{"compound": "WMo3Se2Te6", "space_group": "P-6m2, No. 187", "method": "rev-vdW-DF2", "bulk modulus [GPa]": 42}
{"compound": "Sn3GeSi2N8", "space_group": "Pm", "method": "MACE-MPA-0 (machine-learned potential)", "bulk modulus [GPa]": 130}
{"compound": "rock-salt NbC", "space_group": "Fm-3m", "method": "DFT (PBEsol)", "bulk modulus [GPa]": 322, "experimental value": "bulk modulus 307 GPa (initial value from lattice parameter compression, shock-based marker pressure scale, high-pressure X-ray diffraction)"}
{"compound": "SnSiO4", "space_group": "Cmmm, No. 65", "method": "SevenNet-l3i5 (machine-learned potential)", "bulk modulus [GPa]": 216}
{"compound": "LaAs (lanthanum arsenide)", "space_group": "Fm-3m, No. 225", "system": "on the lattice of LaSb", "method": "DFT (PBE)", "bulk modulus [GPa]": 30}
{"compound": "Cu2GaAlO4", "space_group": "P-3m1, No. 164", "method": "r²SCAN+rVV10", "bulk modulus [GPa]": 186}
{"compound": "Ni6SiTe2", "space_group": "I4mm, No. 107", "method": "PET-OMat-S (machine-learned potential)", "bulk modulus [GPa]": 117}
{"compound": "CsCl-type RhIn", "method": "DFT (PBEsol)", "bulk modulus [GPa]": 175}
{"compound": "fluorite-type tin dioxide", "method": "PET-OMat-S (machine-learned potential)", "bulk modulus [GPa]": 175, "experimental value": "SnO2 (rutile, P42/mnm): bulk modulus 212.3 GPa"}
{"compound": "MgCd2NiO4", "space_group": "P3m1, No. 156", "method": "SevenNet-0 (machine-learned potential)", "bulk modulus [GPa]": 93}
{"compound": "CdZnTe2", "space_group": "R3m", "method": "DFT (PBE)", "bulk modulus [GPa]": 38}
{"compound": "Pd2AgCu", "space_group": "Fm-3m, No. 225", "method": "PET-OMat-S (machine-learned potential)", "bulk modulus [GPa]": 132}
{"compound": "HfTi2IrSi4", "space_group": "Pm, No. 6", "method": "MACE-MPA-0 (machine-learned potential)", "bulk modulus [GPa]": 134}
{"compound": "MgLiSn", "space_group": "F-43m, No. 216", "method": "PBE+D3(BJ)", "bulk modulus [GPa]": 36}
{"compound": "Sc3AlN4", "space_group": "R-3m", "method": "DFT (PBEsol)", "bulk modulus [GPa]": 222}
{"compound": "α-germanium selenide", "space_group": "Pnma, No. 62", "method": "rVV10", "bulk modulus [GPa]": 28, "experimental value": "bulk modulus 37.9 GPa"}
{"compound": "Li2VNbO6", "space_group": "R-3, No. 148", "method": "PET-OMAD-S (machine-learned potential)", "bulk modulus [GPa]": 144}
{"compound": "fcc nickel", "system": "started as fcc", "method": "ADP (force field)", "bulk modulus [GPa]": 181, "experimental value": "bulk modulus 186 GPa"}
{"compound": "Au2GaAl3", "space_group": "Pmmm, No. 47", "method": "PET-OMat-S (machine-learned potential)", "bulk modulus [GPa]": 81}
{"compound": "YGaSb2", "space_group": "C2221, No. 20", "method": "PET-OMat-S (machine-learned potential)", "bulk modulus [GPa]": 57}
{"compound": "In2NTe", "space_group": "R-3m, No. 166", "method": "PET-OMat-S (machine-learned potential)", "bulk modulus [GPa]": 75}
{"compound": "Fe2CoMnNi4", "space_group": "Pmmm, No. 47", "method": "SevenNet-0 (machine-learned potential)", "bulk modulus [GPa]": 135}
{"compound": "Bi3Te2Se", "space_group": "P-3m1, No. 164", "method": "PET-OMat-S+D3(BJ) (machine-learned potential)", "bulk modulus [GPa]": 42}
{"compound": "CuMgS2", "space_group": "C2/m, No. 12", "method": "PET-OMAD-S (machine-learned potential)", "bulk modulus [GPa]": 63}